Simulation summary

* ordered Ta0.5Nb0.5Co2 in P-6m2, hexagonal, (0001)-plane biaxial strain: +1%: PBEsol V/N 12.3 Å³/atom
* S3TaTeW in P3m1, trigonal: r2SCAN mean density of states in a window of roughly ±0.2 eV centred on EF 0.456 states/eV per atom
* Co2Cu3 in R-3m: optB88-vdW mean density of states in a window of roughly ±0.2 eV centred on EF 0.914 states/eV per atom, spin polarization around the Fermi energy -61.95 %, highest spin magnetic moment among all atomic sites 1.523 μ_B
* BaAlBO3F2 in P-62c: PBE0@PBE computed minimum direct band gap 9.160 eV; vs experiment: optical gap = 7.52 eV (UV absorption edge)
* CaIn2Li in F-43m, cubic: PET-MAD-S 1.6 (machine-learned potential) (remark: without LO-TO splitting) highest-frequency Γ mode without LO–TO splitting 251 cm^-1
* InO8Si2Ta in I-4m2, tetragonal: PBE hole effective mass (harmonic mean over directions) 2.495 m_0
* Co6Ge6Mg in P6/mmm, hexagonal: PBEsol V/N 12.7 Å³/atom; vs experiment: volume = 13.27 Å³/atom (diffraction)
* ordered W0.5Mo0.5O3 in P4mm, tetragonal, (001)-plane biaxial strain: +1.5%: PET-MAD-S 1.6 (machine-learned potential) lowest q = 0 optical phonon frequency ν_opt (minus sign if imaginary) -250.4 cm^-1
* ordered Zn0.25Cd0.75O in P-43m, cubic, (111)-plane biaxial strain: -0.5%: PBE elastic strain energy 0.466 meV/atom, ⟨σ∥⟩ (tension positive) -0.720 GPa
* fluorite calcium difluoride: GW (G0W0 from PBE) computed energy gap 10.69 eV; vs experiment: band gap = 12.6 eV
* InN4Sc2Y in I-4m2, tetragonal: PBEsol V/N 12.3 Å³/atom
* cassiterite (stannic oxide), (110)-plane biaxial strain: +0.75%: GLLB-SC electron band mass 0.24 m_0; vs experiment: unstrained SnO2 (P42/mnm): electron mass = 0.3 m_e (density-of-states)
* Ba3O9Ti2Zr in Amm2, orthorhombic, -2% [100] uniaxial strain: PBE longest center-to-vertex distance in the Zr coordination polyhedron 2.267 Å, average transverse strain 0.959 %
* CaCo11O16 in P-4m2, tetragonal: PBE+U V/N 9.9 Å³/atom
* Fe6PtNi5 in P4/mmm, +1.6% uniaxial strain along [110]: PBE V/N 11.9 Å³/atom
* InGaN2 in P3m1, P3m1 order with 50% unlike pairs: PET-OMat-S (machine-learned potential) total energy minus that of the P3m1 configuration in which 25% of pairs are unlike -0.418 meV/atom
* ordered GaSe0.625S0.375 in Pm, monoclinic: HSE06@PBE computed minimum direct band gap 1.872 eV
* AgNaSe in P4/nmm, tetragonal: PET-MAD-S 1.6 (machine-learned potential) V/N 21.9 Å³/atom
* Cd2MgO6Zn3 in P3m1, trigonal: PBE (remark: doubtful: the gap is so narrow that the bands may be inverted) hole effective mass (harmonic mean over directions) 0.513 m_0
* HfSi4Ti2W in Pm, monoclinic: PBEsol a-axis length 4.993 Å, b-axis lattice constant 3.684 Å, lattice constant c 6.461 Å, theoretical density 7.971 g/cc, avg. NN distance rNN 2.481 Å, lattice parameter β (conventional cell) 90.02 deg
* CdN2Si in R3m, rhombohedral: PBE+D3 E_f -0.13 eV per atom
* ordered Ta0.5Nb0.5Ni3 in Pmm2, orthorhombic, (100)-plane biaxial strain: +0.75%: SevenNet-l3i5 (machine-learned potential) elastic strain energy 1.329 meV/atom, ⟨σ∥⟩ (tension positive) 2.266 GPa
* A7 elemental antimony, ε_biax = +2% in the (0001) plane, all other strains zero: PBE (remark: doubtful) mean density of states in a window of roughly ±0.2 eV centred on EF 0.058 states/eV per atom
* GeHfO6Si in P2, monoclinic: PBE (remark: doubtful) hole effective mass (harmonic mean over directions) 2.635 m_0